GLLB-SC predicts that Ga5P2As2Sb (space group Cm, No. 8) ((001) plane strained biaxially by -4.5%) has a calculated band gap of 0.50 eV.

MACE-MPA-0 (machine-learned potential) gives InScO3 (space group R3c) a bulk modulus K of 162 GPa.

MACE-MPA-0 (machine-learned potential) predicts that rutile germania ((110) plane strained biaxially by +2.25%) has a cell volume per atom of 10.1 Å3/atom. Measurements on unstrained GeO2 (P42/mnm) find a volume of 9.20 Å³/atom (diffraction).

PBEsol predicts that TiFeCoNi (space group Pmm2, No. 25) has a calculated band gap of 0.00 eV.

HSE06 gives a freestanding sheet of gallium(III) nitride (GaN) a calculated band gap of 3.44 eV.

PBEsol gives Ga5Al3P4As4 (space group Cm, No. 8) a ρ_calc of 4.127 g/cm³, an average nearest-neighbor distance ⟨d_NN⟩ of 2.383 Å, a cell parameter a of 17.11 Å, a lattice constant b of 3.933 Å, a unit cell dimension c of 13.04 Å and a lattice parameter β (conventional cell) of 128.5 °.

PBEsol gives Ag12Sn3Sb (space group Pmm2, No. 25) (+1.6% [001] uniaxial strain) a calculated band gap of 0.00 eV.

MACE-MPA-0 (machine-learned potential) gives Ta2W3Re (space group Cmm2) a bulk modulus K of 320 GPa.

MACE-MPA-0 (machine-learned potential) gives Ge3Si (space group P6_3mc, No. 186) ((0001) plane strained biaxially by -0.8%) a lowest optical-branch frequency at the BZ center (negative for an imaginary mode) of 57.95 1/cm.

PBEsol gives NbP (space group I41md) (-2% biaxial strain in the (001) plane) a cell parameter a of 3.253 Å, a unit cell dimension c of 11.53 Å, a ρ_calc of 6.747 g/cm³, an average nearest-neighbor distance ⟨d_NN⟩ of 2.497 Å, a shortest P nearest-neighbour distance of 2.497 Å and a distance from P to its farthest first-shell neighbor of 2.508 Å. As measured, unstrained NbP (NbAs type, I41md) has a = 3.33, c = 11.38 Å. As measured, unstrained NbP (tetragonal, I41md) has a density of 6.5 g/cm³ (298 K).

r2SCAN predicts that Rb2ThF6 (space group P-62m, No. 189) (same cell size and shape as K2ThF6) has a static dielectric constant ε_0 of 6.7.

revPBE gives bilayer Ruddlesden-Popper Sr3Mo2O7 a mean density of states in a window of roughly ±0.4 eV centred on E_F of 0.385 states/eV per atom.

MS2 predicts that orthorhombic tridymite (silicon dioxide) (space group C222_1, No. 20) (remark: doubtful) has a hole eff. mass (directional harmonic avg.) of 2.428 m0.

PBE gives Tl2CdSnTe4 (space group I-42m, No. 121) (+1.5% [110] uniaxial strain) an average transverse strain of -0.335 %.

PET-OMat-S (machine-learned potential) predicts that VSiCSn (space group P3m1, No. 156) has a lowest optical-branch frequency at the BZ center (negative for an imaginary mode) of 79.68 1/cm.

r²SCAN+rVV10 predicts that Ta2CrN3 (space group Immm, No. 71) has a net spin moment of 0.49 μB per atom.

PET-OMat-S (machine-learned potential) predicts that Te2SeO9 (space group P-3m1, No. 164) has a cell volume per atom of 13.5 Å3/atom.

PBE+D3 predicts that GeSSe (space group P3m1, No. 156) ((0001) plane strained biaxially by -2.4%) has a cell volume per atom of 21.1 Å3/atom.

SevenNet-l3i5 (machine-learned potential) gives InAuO (space group Cmme, No. 67) a maximum phonon frequency at Γ (simulation cell) of 528.3 1/cm.

PET-OMat-S (machine-learned potential) gives Be4MnZn (space group F-43m, No. 216) a cell volume per atom of 9.6 Å3/atom.

LDA predicts that InAu2PbSn2 (space group R3m) has an enthalpy of formation of -0.09 eV atom⁻¹.

PET-OMAD-S (machine-learned potential) gives TiWAl6 (space group P4/mmm) (remark: without LO-TO splitting) a highest-frequency Γ mode without LO–TO splitting of 365 1/cm.

r2SCAN gives Pt2Mo-type VNi2 (-2% [100] uniaxial strain) a lowest optical-branch frequency at the BZ center (negative for an imaginary mode) of 185.5 1/cm.

PET-MAD-S 1.6 (machine-learned potential) predicts that Cs2CuInI6 (space group Fm-3m, No. 225) (remark: without LO-TO splitting) has a highest-frequency Γ mode without LO–TO splitting of 126 1/cm.

PW91 predicts that a sheet of NbWTe4 (+3% uniaxial strain in its plane, at right angles to a shortest lattice vector, other dimensions held) has a mean density of states in a window of roughly ±0.2 eV centred on E_F of 0.687 states/eV per atom.

PBE gives TiMoCr2 (space group Fm-3m, No. 225) (remark: without LO-TO splitting) a highest-frequency Γ mode without LO–TO splitting of 304 1/cm.

MS2 gives InGa3N3As (space group P3m1, No. 156) (uniaxial [0001] strain of +2.4%, laterally clamped) a mean density of states in a window of roughly ±0.2 eV centred on E_F of 0.112 states/eV per atom.

PET-OMAD-S (machine-learned potential) predicts that SiGe9 (space group Cm, No. 8) has a Voigt–Reuss–Hill shear modulus of 40.83 GPa, a Young's modulus E in the Hill approximation of 101.7 GPa, a Hill-averaged Poisson ratio of 0.246, a Vickers hardness (empirical model) of 6.166 GPa, an aggregate compressional wave velocity V_P of 4.902 km/s and a polycrystalline shear wave velocity of 2.846 km/s.

PET-OMat-S (machine-learned potential) predicts that InGaAl4Sb6 (space group P3m1, No. 156) has a bulk modulus K of 45 GPa.

LDA gives Th2N2BrCl (space group P21/m) (-3% biaxial strain in the (001) plane) a calculated lowest direct band-gap energy E_dir of 2.417 eV.

PBEsol gives Ba2SrZr3O9 (space group P4/mmm, No. 123) a cell volume per atom of 14.5 Å3/atom.

PBE gives kesterite-type CZTSe (-1.5% [001] uniaxial strain) an average transverse strain of 0.584 %.